{"compound": "Ru-Cu-Al compound Ru2Cu3Al5", "space_group": "C2/m", "method": "r²SCAN", "average volume per atom [Å³/atom]": 13}
{"compound": "titanium tin oxide (TiSn3O8)", "space_group": "P3m1", "method": "PBEsol", "average volume per atom [Å³/atom]": 28}
{"compound": "lanthanum nickel germanide (LaNi2Ge2)", "space_group": "I4/mmm", "method": "PBEsol", "average volume per atom [Å³/atom]": 17}
{"compound": "In4GaAs2Bi3", "space_group": "I-4m2", "method": "SevenNet-0 (machine-learned potential)", "average volume per atom [Å³/atom]": 34}
{"compound": "BiSbTe3", "space_group": "R3m", "method": "PBE+D3(BJ)", "average volume per atom [Å³/atom]": 32}
{"compound": "Co2ZrHfMg3Ba2", "space_group": "Pm", "method": "PBE", "average volume per atom [Å³/atom]": 25}
{"compound": "cesium sulfide (Cs2S3)", "space_group": "Cmc2_1", "method": "PET-MAD-S 1.6 (machine-learned potential)", "average volume per atom [Å³/atom]": 35, "observed": "volume 34.21 Å³/atom (diffraction)"}
{"compound": "Mn-Fe-Ni compound MnFeNi6", "space_group": "Fm-3m", "method": "r²SCAN", "average volume per atom [Å³/atom]": 11}